DFT (PBEsol) gives Ga₄InAs₅ (I4̄m2, #119) ((110) biaxial strain, ε = -1%) an atomic volume of 23 Å³/atom.
PBE+D3(BJ) predicts that MoTaSSe₃ (P3m1, #156) ((0001) biaxial strain, ε = +1%) has an atomic volume of 20 Å³/atom.
DFT-LDA gives Al₃GaP₃As (R3m, #160) (-1.2% strain applied along the [0001] axis) an atomic volume of 20 Å³/atom.
MACE-MPA-0 (machine-learned potential) gives CuAu-ordered GaInSb₂ an atomic volume of 33 Å³/atom.
GFN1-xTB (tight binding) predicts that Al4SbAs3 (P-43m) (+0.75% biaxial strain in the (001) plane) has an atomic volume of 23 Å³/atom.
WC predicts that AlInAsSb (R3m, #160) has an atomic volume of 28 Å³/atom.
DFT (PBEsol) gives WTa₂C₃ (C2/m, #12) (at a pressure of 15 GPa) an atomic volume of 10 Å³/atom.
PW91 predicts that GaBP₂ (P3m1, #156) ((0001) biaxial strain, ε = +1%) has an atomic volume of 17 Å³/atom.
DFT (PBE) gives AlGaCo₂ (P4/mmm, #123) an atomic volume of 12 Å³/atom.
PBE+U gives CaGd2NdSi8 (P-4m2) an atomic volume of 20 Å³/atom.
r2SCAN meta-GGA gives iron trigallide (P4₂/mnm, #136) an atomic volume of 16 Å³/atom. Experimentally, FeGa3 (P42/mnm) has a volume of 16.12 Å³/atom (diffraction).
SevenNet-0 (machine-learned potential) gives Ni₂PrB₂C (I4/mmm, #139) an atomic volume of 12 Å³/atom.
Stillinger-Weber (force field) gives Cd3SeTe2 (P3m1) an atomic volume of 32 Å³/atom.
PET-OMAD-S (machine-learned potential) gives Mo₄Zr₈CN₃ (P3̄m1, #164) an atomic volume of 16 Å³/atom.
DFT-LDA predicts that tritantalum pentanitride (Imm2, #44) has an atomic volume of 11 Å³/atom. Measurements on Ta3N5 (Cmcm) find a volume of 12.73 Å³/atom (diffraction).
PET-OMat-S (machine-learned potential) gives MoCrB₈ (C2/m, #12) an atomic volume of 8 Å³/atom.